{"formula": "CsCl-type nickel monosilicide", "xc": "PET-OMat-S (machine-learned potential)", "remark": "without LO-TO splitting", "highest phonon wavenumber at q = 0 (without LO–TO splitting) [cm-1]": 223, "experimental value": "NiSi (Pnma): highest zone-centre phonon 398 cm⁻¹ (film, Raman scattering at room temperature)"}
{"formula": "Au2GaBC2", "sg": "P-6m2, hexagonal", "xc": "SevenNet-0 (machine-learned potential)", "mean atomic volume [Å³ per atom]": 12}
{"formula": "ScB7N8", "sg": "Cm, monoclinic", "case": "+2% strain applied along the [010] axis", "xc": "PBE+D3(BJ)", "electron effective mass m* [m_0]": 1.13}
{"formula": "Ga4AlAs5", "sg": "I-4, tetragonal", "case": "-2.4% equibiaxial strain in (001), other strain components zero", "xc": "PBEsol", "electron effective mass m* [m_0]": 0.06}